DFT results

With HSE, we obtain for Tl8V2O9 (R-3m) a theoretical E_g^dir of 2.26 eV. Calculations on MoLa3N5 (I4/mcm, #140) with HSE yield a theoretical E_g^dir of 1.54 eV. In the lab, BaPo (Fm-3m) shows a density of 6.3 g/cm³ (halite type). With HSEsol, we obtain for BaPo (Fm-3m) a theoretical E_g^dir of 2.43 eV, a crystallographic density D_x of 6.43 g/cm3 and a ΔE vs. competing phases of -271 meV atom⁻¹. With HSE, we obtain for NbKO3 (Ima2, #46) a theoretical E_g^dir of 5.02 eV. Calculations on H3OCaF3 (R3c, #161) with GGA-PBE yield a theoretical E_g^dir of 6.91 eV. With r²SCAN, we obtain for RaLa2U2O10 (R-3m) a theoretical E_g^dir of 1.98 eV. Calculations on HfAu2CdO4 (P2/m, #10) with HSE06+D3 yield a theoretical E_g^dir of 2.79 eV, a crystallographic density D_x of 10.55 g/cm3 and a ΔE vs. competing phases of 149 meV atom⁻¹. Calculations on TaAcO4 (Cmc2_1, #36) with HSE yield a theoretical E_g^dir of 4.84 eV. Calculations on WAg2S4 (P-42c, #112) with r²SCAN yield a theoretical E_g^dir of 1.64 eV. With r²SCAN+rVV10, we obtain for MnCaNH (P4/nmm, #129) a theoretical E_g^dir of 1.21 eV. Calculations on PbHfS3 (Pnma) with HSE yield a theoretical E_g^dir of 2.17 eV. With HSE, we obtain for MgCaBaTe3 (Cmcm, #63) a theoretical E_g^dir of 2.35 eV. As measured, BaY2NiO5 (Immm) has a band gap of 2.3 eV (photoemission and inverse photoemission). Calculations on BaY2NiO5 (Immm) with r²SCAN yield a theoretical E_g^dir of 2.20 eV. Calculations on Be2NbH9 (P1, #1) with HSE yield a theoretical E_g^dir of 4.25 eV. Calculations on BeLi2F4 (Cmcm, #63) with HSE yield a theoretical E_g^dir of 10.34 eV. With HSE, we obtain for CuSi2P3 (Cc, #9) a theoretical E_g^dir of 0.98 eV. With HSE, we obtain for K2CuAuCl6 (C2/m) a theoretical E_g^dir of 0.60 eV. Calculations on AlInSiSe4 (I-4, #82) with HSE yield a theoretical E_g^dir of 2.47 eV. Calculations on PbCs2F6 (P-3m1, #164) with r²SCAN+rVV10 yield a theoretical E_g^dir of 4.57 eV. When BeSiN2 (wurtzite, P63mc) is measured, the density is 3.24 g/cm³ (X-ray density). With HSE, we obtain for BeSiN2 (Cm, #8) a theoretical E_g^dir of 6.14 eV, a crystallographic density D_x of 3.25 g/cm3 and a ΔE vs. competing phases of 41 meV atom⁻¹. With HSE, we obtain for KSbSeS (P1, #1) a theoretical E_g^dir of 1.85 eV. With HSE, we obtain for AgBS2 (I-42d, #122) a theoretical E_g^dir of 3.14 eV. Calculations on LaKCs2Cl6 (R-3, #148) with r²SCAN0 yield a theoretical E_g^dir of 7.73 eV, a crystallographic density D_x of 2.94 g/cm3 and a ΔE vs. competing phases of 20 meV atom⁻¹. With r²SCANh, we obtain for HgLa3NaO6 (R-3c, #167) a theoretical E_g^dir of 3.96 eV, a theoretical band gap in the presence of spin-orbit coupling of 3.59 eV, a crystallographic density D_x of 7.30 g/cm3 and a ΔE vs. competing phases of 148 meV atom⁻¹.